Computed values

When Hf2WSiO8 (P3m1, #156) is calculated with optB88-vdW, the volume per atom is 25.5 Å³/atom. When VWO4 (Cmmm, #65) ((001) plane strained biaxially by -2%) is calculated with DFT-LDA, the volume per atom is 9.8 Å³/atom. We ran PET-MAD-S 1.6 (machine-learned potential) on GaAlNP (R3m) (at 2 GPa) and found that its volume per atom is 15.2 Å³/atom. When Ag3Na3K2Se4 (Cm, #8) ((001) plane strained biaxially by -2%) is calculated with PET-OMat-S+D3(BJ) (machine-learned potential), the volume per atom is 26.0 Å³/atom. When ZnCuO2 (P3m1, #156) is calculated with RPBE, the volume per atom is 12.6 Å³/atom. We ran CHGNet 0.3.0 (machine-learned potential) on MnTiLa2O6 (P4/mmm, #123) and found that its volume per atom is 12.6 Å³/atom. We ran PET-OMAD-S (machine-learned potential) on ordered In0.5Al0.5P0.5As0.5 (Pmm2, #25) (+1% [001] uniaxial strain) and found that its volume per atom is 24.1 Å³/atom. When Pt2Mo-type Ni2V is calculated with PET-OMat-S (machine-learned potential), the volume per atom is 11.4 Å³/atom. In experiments on it, the volume is 11.57 Å³/atom (diffraction).